{"formula": "wurtzite GaN", "sg": "P63mc", "xc": "PBEsol", "lowest optical phonon at the zone centre (negative if imaginary) [cm⁻¹]": 137.9, "mean lattice thermal conductivity at 300 K [W/(m K)]": 222.2, "lattice thermal conductivity across the c axis at 300 K [W/(m K)]": 223.8, "lattice thermal conductivity along the c axis at 300 K [W/(m K)]": 218.9, "mean lattice thermal conductivity at 300 K with a single isotope of each element [W/(m K)]": 301.6, "experiment": "thermal conductivity 210 W/(m K) (300 K), thermal conductivity 2 W/(cm K) (single crystal, 1e+18 carriers per cm³, in the basal plane, 298 K, n-type, laser flash), thermal conductivity 2 W/(cm K) (single crystal, 1e+18 carriers per cm³, along c, 298 K, n-type, laser flash)"}
{"formula": "PdAg2Sn", "sg": "Fm-3m", "xc": "PET-MAD-S 1.6 (machine-learned potential)", "lowest optical phonon at the zone centre (negative if imaginary) [cm⁻¹]": 94.38}